Calculated properties

- ThCr2Si2-type SrCo2Si2 (I4/mmm, No. 139), under biaxial strain of +0.5% in the (001) plane: r2SCAN+rVV10 volume 16.3 Å³/atom
- barium platinum zinc germanide BaPtZnGe2 (I-4m2, No. 119): r²SCAN volume 21.5 Å³/atom
- Y-Au compound Y3Au2 (Cmmm, No. 65): PBEsol volume 25.7 Å³/atom; vs experimental value: Y3Au2 (P4/mbm): volume 25.38 Å³/atom (293 K, diffraction)
- Na2InSbI6 (R3, No. 146): r²SCAN volume 41.3 Å³/atom
- niobium oxide NbO (Pm-3m, No. 221), ε_[111] = +0.5%, uniaxial: r²SCAN volume 12.5 Å³/atom; vs experimental value: unstrained NbO (Pm-3m): volume 12.44 Å³/atom (diffraction)
- MgHfNi4 (F-43m): LAK volume 13.5 Å³/atom
- ZrTi3Co4Si4 (I4mm): SevenNet-0 (machine-learned potential) (remark: doubtful: it relaxed to a cell whose proportions differ from the given one's by over 8%) volume 13.8 Å³/atom
- Li2LaAlO4 (I-42m): GAM volume 11.8 Å³/atom
- magnesium tantalum niobium nitride Mg4TaNbN6 (C2, No. 5): PET-OMAD-S (machine-learned potential) volume 10.3 Å³/atom
- ordered Ge0.5Si0.5C (P-6m2, No. 187): r2SCAN+rVV10 volume 15.1 Å³/atom
- CdTlP3O6 (R3, No. 146): PBEsol volume 16.9 Å³/atom
- hafnium zirconium iridium arsenide HfZr3Ir4As4 (P-43m, No. 215): PET-OMAD-S (machine-learned potential) volume 18.9 Å³/atom
- C40 CrSi2, pressure: 15 GPa: LAK volume 11.0 Å³/atom; vs experimental value: CrSi2 (P6422) at ambient pressure: volume 12.02 Å³/atom (diffraction)
- Hg5S2Se2Te (R3m): HISS volume 28.5 Å³/atom
- potassium indium thallium iodide K2InTlI6 (R3, No. 146): PBEsol volume 43.5 Å³/atom
- CdZn3Se3Te (Cm, No. 8): HSE06 volume 26.0 Å³/atom
- InAl7N5AsP2 (Pm, No. 6), ε_[010] = +2%, uniaxial: r2SCAN+D3(BJ)+SOC volume 14.5 Å³/atom
- Sc-Pt-Co-In compound ScPtCoIn (F-43m, No. 216): PBEsol volume 16.0 Å³/atom
- La2Lu2PSbBi2 (P2/m, No. 10): HSE06 volume 30.6 Å³/atom
- ordered BaTe0.25Se0.75 (R-3m, No. 166): optB88-vdW volume 38.8 Å³/atom
- W2PtNi (Pmm2): PBEsol volume 14.1 Å³/atom
- Mg2Sc2MoWO8 (C2/m, No. 12), pressure: 5 GPa: PBEsol (remark: not the ground state) volume 11.0 Å³/atom
- bismuth copper oxide BiCuO2 (P63/mmc, No. 194): r²SCAN volume 17.3 Å³/atom
- titanium indium carbide Ti2InC (R3m, No. 160): r²SCAN volume 15.0 Å³/atom
- Sc6NiRu2Ir3 (C2/m), +1% uniaxial strain along [010]: r²SCAN volume 16.4 Å³/atom
- Cd2SSe (I41/amd), +0.75% biaxial strain in the (001) plane: HISS volume 21.6 Å³/atom
- hafnium palladium copper silicide HfPdCuSi2 (I-4m2, No. 119): HSE12s+SOC volume 14.8 Å³/atom
- rutile-type WO2, under biaxial strain of -0.5% in the (100) plane: WC volume 11.0 Å³/atom; vs experimental value: unstrained WO2 (P21/c): volume 11.09 Å³/atom (diffraction)
- nickel germanide Ni7Ge (Fm-3m, No. 225): r2SCAN+rVV10 volume 10.7 Å³/atom
- palladium telluride PdTe5 (P2/m, No. 10): HISS+SOC volume 29.4 Å³/atom
- AgNCO (P21/m): r2SCAN+D3(BJ) volume 14.1 Å³/atom; vs experimental value: volume 14.89 Å³/atom (diffraction)
- B1 InN, under biaxial strain of -2.4% in the (110) plane: GFN1-xTB (tight binding) volume 13.9 Å³/atom; vs experimental value: unstrained InN (P63mc): volume 15.39 Å³/atom (diffraction)